First-principles data

- WZr3 (space group Immm): r2SCAN volume 21.1 Å³/atom
- cubic NbO3Sr, external pressure of 5 GPa: PBEsol+DMFT calculated band gap 0.00 eV
- manganese aluminum (space group Pm-3m), uniaxial strain ε = -0.75% along [111]: TM density of states within about 0.2 eV of the Fermi level 0.967 states/eV per atom, mean Fermi velocity 2.785 10⁵ m/s, spin polarisation near the Fermi level -83.09 %, largest spin moment on one atom 1.897 μB, energy relative to the unstrained cell 0.083 meV/atom, uniaxial stress, positive in tension -0.719 GPa [lab value: unstrained MnAl (τ, P4/mmm): ordered moment 1.94 μB (for Mn)]
- I6LiOs (space group R-3m), external pressure of 1 GPa: AM05 (remark: doubtful: the cells may be in different spin or electronic states, so their differences needn't come from the stated change) magnetic moment 0.28 μB/atom
- Ag2MoBr6 (space group R-3): BEEF-vdW density of states within about 0.2 eV of the Fermi level 0.547 states/eV per atom, spin polarisation near the Fermi level 98.74 %, largest spin moment on one atom 1.932 μB
- AsLiSSe (space group Cm), (100)-plane biaxial strain: +0.5%: r2SCAN (remark: doubtful) hole mass (harmonic mean over directions) 0.339 m_e
- AlCuNi (space group Imma), external pressure of 1.5 GPa: LDA density of states within about 0.2 eV of the Fermi level 0.481 states/eV per atom
- Pb3Pt2 (space group P-3m1): HSE12s bulk modulus 78 GPa
- CoPt7 (space group Fm-3m): r2SCAN+rVV10 magnetic moment 0.57 μB/atom
- SnGe2SeTe2 (space group Cm), +1.5% uniaxial strain along [010]: LDA energy relative to the unstrained cell 1.311 meV/atom, uniaxial stress, positive in tension 1.073 GPa
- RuSi2Ti2 (space group P4/mbm), uniaxial strain ε = -2.4% along [100]: r2SCAN volume 14.4 Å³/atom
- Sr4BaS5 (space group I4/mmm): WC electron effective mass 0.44 m_e
- Co2Ta (space group Fd-3m), (001)-plane biaxial strain: +1.5%: PBEsol+DMFT largest lasting moment of a d shell in the paramagnet 0.242 μB, largest instantaneous moment of a d shell 1.487 μB, mass enhancement of the quasiparticles 1.380
- C2CdGeZr4 (space group P-6m2): r2SCAN density of states within about 0.2 eV of the Fermi level 0.435 states/eV per atom
- Ir5MnTi2 (space group Amm2): r2SCAN formation energy -0.71 eV/atom
- altaite (lead telluride): PET-OMat-S (machine-learned potential) volume 35.5 Å³/atom [lab value: volume 33.36 Å³/atom (120 K, diffraction)]
- CaPS3 (space group R-3), +4.5% uniaxial strain along [1-100]: B1WC calculated smallest direct gap 3.848 eV
- HfNiRuTi (space group P4mm): PBEsol+SOC calculated band gap 0.00 eV
- barium hexafluoroiridate(IV) (space group R-3m), uniaxial strain ε = -3% along [11-20]: r2SCAN magnetic moment 0.12 μB/atom
- Ta (space group Im-3m): PBEsol density of states within about 0.2 eV of the Fermi level 1.331 states/eV per atom, mean Fermi velocity 6.062 10⁵ m/s
- MoNb2P5Ta2 (space group P-6m2), uniaxial strain ε = -1.5% along [11-20]: r2SCAN lattice constant a 3.304 Å, lattice constant c 33.02 Å, density 8.576 g/cm³, mean distance to the nearest neighbour 2.506 Å, shortest distance from Ta to its first shell of neighbours 2.520 Å, longest distance from Ta to its first shell of neighbours 2.535 Å
- Cd2Sc3AlO8 (space group R-3m): SevenNet-l3i5 (machine-learned potential) formation energy -2.71 eV/atom
- C5Si4V (space group R3m): PBEsol density 3.518 g/cm³, mean distance to the nearest neighbour 1.890 Å, lattice constant a 3.082 Å, lattice constant c 38.45 Å, mean distance from the V site to its 4 nearest neighbours 1.949 Å
- AlNa2ScTe4 (space group P2/m): PBEsol shear modulus (Hill average) 20.07 GPa, Young's modulus (Hill average) 50.73 GPa, Poisson's ratio (Hill average) 0.264, longitudinal speed of sound in a polycrystal 3.632 km/s, transverse speed of sound in a polycrystal 2.057 km/s, elastic Debye temperature 225.6 K
- TiSn3S8 (space group P3m1): PET-OMat-S+D3(BJ) (machine-learned potential) volume 21.7 Å³/atom
- B2Fe3U (space group P6/mmm), (0001)-plane biaxial strain: +4.5%, cell clamped out of plane: rSCAN density of states within about 0.2 eV of the Fermi level 0.656 states/eV per atom, energy relative to the unstrained cell 78.73 meV/atom, mean in-plane stress, positive in tension 24.12 GPa
- Ca8Co (space group Fm-3m), uniaxial strain ε = -0.75% along [110]: HSE12s calculated band gap 0.00 eV
- cubic Laves phase yttrium dialuminide: AM05 volume 19.8 Å³/atom
- Mo2Se6V (space group P-31m): r2SCAN+rVV10 density of states within about 0.2 eV of the Fermi level 0.340 states/eV per atom
- PdCu4 (space group Immm): PET-OMAD-S (machine-learned potential) shear modulus (Hill average) 49.40 GPa, Young's modulus (Hill average) 134.4 GPa, Poisson's ratio (Hill average) 0.360, longitudinal speed of sound in a polycrystal 4.770 km/s, transverse speed of sound in a polycrystal 2.228 km/s, elastic Debye temperature 325.9 K
- PtS6Zr2 (space group P-3m1): r2SCAN+D3(BJ) formation energy -1.41 eV/atom
- FeLa2LiO6 (space group R-3), (11-20)-plane biaxial strain: -1%: MACE-MPA-0 (machine-learned potential) (remark: not the ground state) energy relative to the unstrained cell 1.471 meV/atom, mean in-plane stress, positive in tension -2.038 GPa